Li4ZnIrO6 [C2/m] was studied in DFT-r2SCAN, where its average volume per atom equals 9 Å³/atom. Within DFT-r2SCAN, Pa3Fe2 [R-3] is found to have an average volume per atom of 19 Å³/atom. Within DFT-r2SCAN, BIBO (bismuth triborate) is found to have an average volume per atom of 11 Å³/atom. When it is measured, the volume is 11.13 Å³/atom (diffraction). CrNi [P4/mmm] was studied in DFT-r2SCAN, where its average volume per atom equals 12 Å³/atom. Ti4V2Cu3 [I4/mmm] was studied in DFT-PBE, where its average volume per atom equals 15 Å³/atom. Within r²SCAN+rVV10, CaMnIrO6 [P21] is found to have an average volume per atom of 11 Å³/atom. Within r²SCAN+U, CsKVF7 [Cmme] is found to have an average volume per atom of 18 Å³/atom. Within DFT-r2SCAN, LaCrOSe2 [Pnma] is found to have an average volume per atom of 20 Å³/atom. Within DFT-PBE, RbICl [P42/m] is found to have an average volume per atom of 76 Å³/atom. SiC [R-3m] was studied in DFT-PBE, where its average volume per atom equals 11 Å³/atom. Experimentally, SiC (24-layer polytype, R3m) has a volume of 10.37 Å³/atom (diffraction). Within r²SCANh, HgGeTeO6 [P312] is found to have an average volume per atom of 12 Å³/atom. Tl2BaCl4 [I-42d] was studied in r²SCAN+rVV10, where its average volume per atom equals 29 Å³/atom.